First-principles data

ScTiN<sub>2</sub>(10-14) surface (space group R-3m) was studied in r2SCAN, where its molecular H<sub>2</sub> adsorption energy (DFT, r2SCAN) equals -0.11 eV.
NaGe<sub>3</sub>P<sub>3</sub> (space group Pmc2<sub>1</sub>) was studied in r2SCAN, where its average volume per atom equals 23 Å^3/atom. Experimentally, it has a volume of 22.51 Å³/atom (93 K, diffraction).
Within r2SCAN, ScAg4 (space group I4/m) is found to have an average volume per atom of 18 Å^3/atom. Experimentally, it has a volume of 17.58 Å³/atom (diffraction).
norsethite barium magnesium carbonate (space group R-3c) was studied in r2SCAN+rVV10, where its E<sub>form</sub> equals -2.4 eV per atom. In the lab, it shows a formation enthalpy of -2351 kJ/mol (298.15 K, temperature dependence of the solubility product).
K<sub>5</sub>GeAs<sub>3</sub> (space group Pnma) was studied in r2SCAN, where its density ρ equals 2.74 g cm⁻³, its energy relative to competing phases equals -39 meV per atom and its cohesive energy of the solid equals 2.42 eV per atom.
K<sub>2</sub>ZrTe<sub>3</sub>(010) surface (space group P2<sub>1</sub>/c) was studied in r2SCAN+rVV10, where its surface formation energy equals 0.3 J/m2.
Within HSE06, Ca(SCN)2 (space group C2/c) is found to have a magnetization M of 0.0 μB/atom.
CaNb<sub>2</sub>Ir<sub>2</sub> (space group I4/mmm) was studied in r2SCAN+rVV10, where its area-averaged γ of the equilibrium crystal shape (ECS) equals 2.11 J/m2, its Wulff area fraction of the main facet family equals 30 %, its equilibrium crystal shape (ECS) flatness equals 1.28, its Wulff shape elongation equals 1, its ECS sphericity equals 0.95 and its formation energy at a particle size of 5 nm equals -0.161 eV per atom.